BaLa2In2Se7 (space group Pbam), on the r2SCAN+rVV10 structure by G0W0 from r2SCAN → calculated least direct gap 1.93 eV
InPd (space group Pm-3m, No. 221) by revTPSS → lattice constant a 3.241 Å [experimental value: a = 3.249 Å (B2)]
NiAs-type NiS by revPBE → spin moment of Ni 0.55 μB [experimental value: ordered moment 1.5 μB (B8 (NiAs type), for Ni, at 0 K)]
skutterudite As3Rh by r2SCAN0 → lattice constant a 8.419 Å [experimental value: a = 8.443 Å]
antifluorite Na2Se by optB86b-vdW → volume 26.2 Å³ per atom [experimental value: volume 26.31 Å³/atom (diffraction)]
hcp Sc (space group P6_3/mmc, No. 194) by r2SCANh → elastic constant C33 137 GPa, elastic constant C44 38.8 GPa, elastic constant C66 36.4 GPa [experimental value: C33 106.9 GPa (α, hcp, 300 K), C44 27.7 GPa (hcp, single crystal, 298 K), C66 26.8 GPa (hcp, single crystal, 298 K)]
2-MnP4 (space group P-1, No. 2) by BEEF-vdW → calculated band gap 0.46 eV [experimental value: MnP4 (monoclinic 8-layer (8L), C2/c): band gap 0.28 eV (single crystal, thermal gap, twice the resistivity activation energy, resistivity vs temperature)]
α-quartz-type GaAsO4 (space group P3121) by vdW-DF3-opt2 → isotropic shear modulus 21.0 GPa, isotropic Young's modulus 53.1 GPa, isotropic Poisson's ratio 0.261, elastic constant C11 53.0 GPa, elastic constant C12 22.4 GPa, elastic constant C13 24.4 GPa [experimental value: C11 59.3 GPa (by Brillouin spectroscopy, on a single crystal), C12 21.1 GPa (single crystal, Brillouin spectroscopy)]